Simulation summary

Pt7Cu in Fm-3m by PET-OMat-S (machine-learned potential) → cell volume per atom 15.2 Å3/atom; vs lab value: volume = 14.77 Å³/atom (diffraction)
BaNiGa in P63/mmc by N12 → cell volume per atom 24.4 Å3/atom
NiPdAu2Sn8 in I4/mmm by HSEsol → cell volume per atom 22.5 Å3/atom
wurtz-stannite AgCd<sub>2</sub>GaSe<sub>4</sub> by SG4 → cell volume per atom 26.3 Å3/atom
TiCrC in P4/nmm, #129 by HSE06 → cell volume per atom 10.6 Å3/atom
NiAuSn in I4/mmm, #139, -0.75% uniaxial strain along [100] by HSE06 → cell volume per atom 17.2 Å3/atom
BaCo<sub>2</sub>C<sub>2</sub> in I4/mmm, #139 by AM05 → cell volume per atom 13.1 Å3/atom
Ti<sub>2</sub>Co<sub>3</sub>NiAl<sub>6</sub> in I4mm, #107, at 1.5 GPa by HSE06 → cell volume per atom 12.7 Å3/atom
Sn2Te3 in P-3m1 by rVV10 → cell volume per atom 33.5 Å3/atom
Mg<sub>6</sub>Au<sub>2</sub>Pd in P-3m1, #164 by PBEsol → cell volume per atom 18.0 Å3/atom
NaAgSe in P63/mmc by PBEsol → cell volume per atom 21.9 Å3/atom
Hf<sub>3</sub>TaPd<sub>2</sub> in P4mm, #99 by r2SCAN → cell volume per atom 18.8 Å3/atom
AlCu in P6/mmm, -1.2% uniaxial strain along [1-100] by r2SCAN → cell volume per atom 14.8 Å3/atom; vs lab value: unstrained AlCu (C2/m): volume = 14.03 Å³/atom (diffraction)
Li2SiSSe2 in Cmc21 by optB88-vdW → cell volume per atom 22.0 Å3/atom
Ba<sub>2</sub>Sr<sub>2</sub>Ti<sub>2</sub>Te<sub>7</sub>Se in P1, #1 by PBEsol → cell volume per atom 34.2 Å3/atom
BaRh<sub>2</sub>Sb in R-3m, #166 by MACE-MPA-0 (machine-learned potential) → cell volume per atom 25.7 Å3/atom
Na<sub>2</sub>Pd<sub>3</sub>Se<sub>4</sub> in Fmmm, #69 by r2SCAN → cell volume per atom 23.0 Å3/atom
CaCdF2Cl2 in P2/m by rVV10 → cell volume per atom 19.9 Å3/atom
TaVIr<sub>6</sub>Al<sub>4</sub> in I4/mmm, #139, +2.4% uniaxial strain along [001] by SevenNet-0 (machine-learned potential) → cell volume per atom 14.2 Å3/atom
Mg3NBi in Pm-3m by r2SCAN → cell volume per atom 16.9 Å3/atom
TiWB in Cmcm, #63 by TM → cell volume per atom 12.2 Å3/atom
Sr<sub>2</sub>TiNbO<sub>6</sub> in I4/m, #87, +2% uniaxial strain along [110] by MACE-MPA-0 (machine-learned potential) → cell volume per atom 13.0 Å3/atom
Y2IrGa3 in Cm by PBEsol → cell volume per atom 19.2 Å3/atom
Lu<sub>2</sub>TiO<sub>5</sub> in C2/c, #15 by r2SCAN → cell volume per atom 12.5 Å3/atom